## Zn3SeTe2 (space group P3m1)
PET-OMAD-S+D3(BJ) (machine-learned potential) results
cell volume per atom: 25 Å^3/atom

## YPtCu4 (space group F-43m)
PBEsol results
cell volume per atom: 14 Å^3/atom

## Au2WS4 (space group P-42m), -3% uniaxial strain along [110]
PET-OMat-S+D3(BJ) (machine-learned potential) results
cell volume per atom: 24 Å^3/atom

## TiW3C2N2 (space group P3m1), +1.6% uniaxial strain along [1-100]
PET-OMAD-S (machine-learned potential) results
cell volume per atom: 10 Å^3/atom

## pyrochlore Lu2Hf2O7 (space group Fd-3m)
MACE-MPA-0 (machine-learned potential) results
cell volume per atom: 13 Å^3/atom

## ordered Hg0.5Zn0.5Se (space group R3m), (0001)-plane biaxial strain: +2%
PET-OMat-S (machine-learned potential) results
cell volume per atom: 28 Å^3/atom

## HfZr2TiN4 (space group Pmm2), Pmm2 order with 46% unlike pairs
SevenNet-l3i5 (machine-learned potential) results
cell volume per atom: 12 Å^3/atom

## Li2AuF5 (space group Cmcm)
SevenNet-l3i5+D3(BJ) (machine-learned potential) results
remark: doubtful: it relaxed to a cell whose proportions differ from the given one's by over 8%
cell volume per atom: 14 Å^3/atom

## WMoO6 (space group P21)
PET-OMat-S (machine-learned potential) results
cell volume per atom: 14 Å^3/atom

## Ga3AlO6 (space group Cm), at 2.5 GPa
PBE results
cell volume per atom: 10 Å^3/atom

## MoReS2Se2 (space group P3m1)
r²SCAN+D3(BJ) results
cell volume per atom: 19 Å^3/atom

## W3Re (space group P2/m), (001)-plane biaxial strain: -1%
PBE results
cell volume per atom: 16 Å^3/atom

## ordered BaSe0.5S0.5 (space group P4/mmm)
rev-vdW-DF2 results
cell volume per atom: 34 Å^3/atom

## ordered Ba0.8Ca0.2O (space group I4/mmm)
WC results
cell volume per atom: 20 Å^3/atom

## MoMn (space group Cmmm)
MACE-MPA-0 (machine-learned potential) results
cell volume per atom: 14 Å^3/atom

## WC-type molybdenum monocarbide, at a pressure of 9 GPa
PET-OMat-S (machine-learned potential) results
cell volume per atom: 10 Å^3/atom

## Mn3Co3Sn2 (space group P-4m2)
MACE-MPA-0 (machine-learned potential) results
cell volume per atom: 14 Å^3/atom

## Ga4SiO8 (space group C2/m), at 1.5 GPa
PBEsol results
cell volume per atom: 10 Å^3/atom

## Zr2CoNiIn (space group Cmmm), +0.75% biaxial strain in the (001) plane
PBEsol results
cell volume per atom: 17 Å^3/atom

## SnPtS2Se2 (space group Pm)
MACE-MPA-0+D3(BJ) (machine-learned potential) results
cell volume per atom: 22 Å^3/atom

## YGaAl2N4 (space group P-42m)
r2SCAN results
cell volume per atom: 12 Å^3/atom

## thallium indium sulfide-III (space group P63/mmc), (11-20)-plane biaxial strain: +1%
MACE-MPA-0 (machine-learned potential) results
cell volume per atom: 25 Å^3/atom
experiment: unstrained TlInS2 (P63/mmc): volume 23.63 Å³/atom (diffraction)

## CrMnV2O8 (space group C2/m), -1% biaxial strain in the (001) plane
MACE-MPA-0 (machine-learned potential) results
cell volume per atom: 13 Å^3/atom

## GeSc2S4 (space group I-4m2)
MACE-MPA-0 (machine-learned potential) results
cell volume per atom: 21 Å^3/atom